orthorhombic Ba2GdInTe5 (Cmc2_1) | revPBE | volume: 39.1 Å^3/atom; vs experiment: volume 35.32 Å³/atom (153 K, diffraction)
orthorhombic Eu3In2P4 (Pnnm) | rVV10 | volume: 25.3 Å^3/atom; vs experiment: volume 25.59 Å³/atom (90 K, diffraction)
hexagonal Cs3As (P6_3cm) | DFT (PBEsol) | volume: 45.2 Å^3/atom; vs experiment: volume 46.77 Å³/atom (293 K, diffraction)
NiAs-type PtSn (P63/mmc) | r2SCAN0 | volume: 19.8 Å^3/atom; vs experiment: volume 19.81 Å³/atom (diffraction)
B20 RuGe | hybrid DFT (HSE06) | volume: 14.0 Å^3/atom
monoclinic Li2MoO3(TeO3) (P2_1/c) | LAK | volume: 12.6 Å^3/atom; vs experiment: volume 12.17 Å³/atom (293 K, diffraction)
rock-salt InTe | DFT (PBEsol) | volume: 29.2 Å^3/atom; vs experiment: volume 29.22 Å³/atom (diffraction)
cubic Cs2TeI6 (Fm-3m) | r2SCAN+D4 | volume: 45.6 Å^3/atom
antifluorite Li2S (Fm-3m) | r2SCAN+rVV10 | volume: 15.2 Å^3/atom; vs experiment: volume 15.62 Å³/atom (diffraction)
monoclinic Ga2Se3 | optB86b-vdW | volume: 25.0 Å^3/atom; vs experiment: volume 24.56 Å³/atom (diffraction)
orthorhombic NdGaO3 | LAK | volume: 11.9 Å^3/atom; vs experiment: volume 11.44 Å³/atom (diffraction)
beta-LiAl (Fd-3m) | DFT (PBEsol) | volume: 15.8 Å^3/atom
cubic Dy2O3 | DFT (r2SCAN) | volume: 14.9 Å^3/atom; vs experiment: volume 15.01 Å³/atom (diffraction)
half-Heusler MnPtSn (F-43m) | DFT (LDA) | volume: 18.4 Å^3/atom; vs experiment: volume 20.48 Å³/atom (diffraction)
L21 Co2VGa | r2SCANh | volume: 11.7 Å^3/atom; vs experiment: volume 12.08 Å³/atom (diffraction)
tetragonal CeCoIn5 (P4/mmm) | B3LYP | volume: 25.2 Å^3/atom; vs experiment: volume 22.80 Å³/atom (diffraction)
zinc-blende CdS (F-43m) | MS2 | volume: 25.2 Å^3/atom; vs experiment: volume 24.81 Å³/atom (diffraction)
A15 V3Ir | HSE06+D3 | volume: 12.7 Å^3/atom; vs experiment: volume 13.70 Å³/atom (diffraction)
hexagonal TiB2 | BEEF-vdW | volume: 8.5 Å^3/atom; vs experiment: volume 8.59 Å³/atom (diffraction)
delafossite CuAlO2 (R-3m) | RPBE | volume: 10.5 Å^3/atom; vs experiment: volume 10.04 Å³/atom (diffraction)
monoclinic Tl3CuNb2Se12 (P2_1/c) | rev-vdW-DF2 | volume: 26.5 Å^3/atom; vs experiment: volume 26.09 Å³/atom (175 K, diffraction)
tetragonal Tl2TeBr6 (P4/mnc) | DFT (PBE) | volume: 36.2 Å^3/atom; vs experiment: volume 33.10 Å³/atom (diffraction)
AlB2-type ScB2 | PET-OMATPES (a learned potential that was trained on r2SCAN), at its own relaxed structure and not DFT's | volume: 10.1 Å^3/atom; vs experiment: volume 10.08 Å³/atom (diffraction)
palmierite-type Sr3(PO4)2 | r2SCAN, at 300 K with vibrations | volume: 13.0 Å^3/atom; vs experiment: volume 12.76 Å³/atom (diffraction)